orthorhombic perovskite sodium tantalate (Pnma), under 6 GPa by HSE06@PBE → computed smallest direct gap 4.762 eV [measured: NaTaO3 (Pnma) at ambient pressure: optical gap = 4.0 eV (at room temperature, from the onset of optical absorption)]